| formula | space group | expt. | theory | volume by a learned potential, on a structure that it relaxed and DFT didn't [Å³ per atom] | formation energy by a learned potential, on a structure that it relaxed and DFT didn't [eV per atom] | energy above rivals by a learned potential, on a structure that it relaxed and DFT didn't [meV per atom] |
|---|---|---|---|---|---|---|
| BiFeO3 | Cmcm, orthorhombic | BiFeO3 (R3c): volume 12.46 Å³/atom (298 K, diffraction) | a learned potential, on a structure that the potential relaxed and DFT didn't | 11.92 | -1.386 | 82 |
| CuAsS | Imm2, orthorhombic | CuAsS (Pnma): volume 19.35 Å³/atom (298 K, diffraction), formation enthalpy -64.11 kJ/mol (298 K, EMF with Cu+ solid electrolyte) | a learned potential, on a structure that the potential relaxed and DFT didn't | 19.11 | -0.161 | 80 |
| Cr7O10 | P-1 | - | a learned potential, on a structure that the potential relaxed and DFT didn't | 9.83 | -2.171 | 101 |
| Ti3P4 | C2/m, monoclinic | - | a learned potential, on a structure that the potential relaxed and DFT didn't | 17.13 | -0.793 | 266 |